DFT results

Crystal  Space group  Case  experiment  Method  Cell volume per atom [Å³ per atom]
InAuSeTe  P3m1  at p = 8 GPa  -  SevenNet-l3i5 (machine-learned potential)  25
rhombohedral perovskite GaLaO3  -  -  volume = 11.91 Å³/atom (diffraction)  MACE-MPA-0 (machine-learned potential)  12
1T-TaS2  P-3m1  -  TaS2 (Fmm2): volume = 35.06 Å³/atom (diffraction)  r2SCAN+rVV10  19
Pd  -  -  volume = 14.75 Å³/atom (diffraction)  PET-OMAD-S (machine-learned potential)  15
ZnPbTe2  I4/mcm  at p = 1 GPa  -  SevenNet-0 (machine-learned potential)  29
CuAgS  Pnma  +1.5% strain applied along the [010] axis  unstrained CuAgS (Pmc21): volume = 17.63 Å³/atom (120 K, diffraction)  DFT-PBE  19
InY4N5  R-3m  -  -  DFT-r2SCAN  14
GeSi3  P2/m  +0.5% uniaxial strain along [100]  -  Tersoff (force field)  21
NiAs-type CrTe  P63/mmc  -  volume = 21.31 Å³/atom (diffraction)  DFT-PBE  23
InBiSb2Te6  Cm  +2% strain applied along the [010] axis  -  PBE+D3(BJ)  32
GaInCu2O4  C2/m  -  -  DFT-r2SCAN  12
Li4TeO5  P-1  -3% (010) biaxial strain  unstrained Li4TeO5 (P-1): volume = 9.12 Å³/atom (diffraction)  DFT-PBEsol  9
PtSiCSn  P3m1  -0.75% (0001) biaxial strain  -  rev-vdW-DF2  16
SiGe15  P3m1  -  -  DFT-PBEsol  23
Hg6PAs  P-6m2  -  -  PET-OMAD-S (machine-learned potential)  23
tetragonal HfH2  -  -  volume = 8.79 Å³/atom (diffraction)  DFT-r2SCAN  9